ordered Mg$_{0.5}$Cd$_{0.25}$Zn$_{0.25}$Te$_{0.5}$Se$_{0.5}$ in Pmm2 | HSE06 | calculated direct gap E$_g$,dir: 2.163 eV
ordered Ga$_{0.25}$Al$_{0.75}$N in P$\bar{4}$m2, +2% biaxial strain in the (100) plane, other dimensions held | ωB97X | calculated direct gap E$_g$,dir: 9.465 eV [measured: Ga0.25Al0.75N (alloy, wurtzite, P63mc): band gap 5.25 eV (film, 300 K, deep-UV photoluminescence)]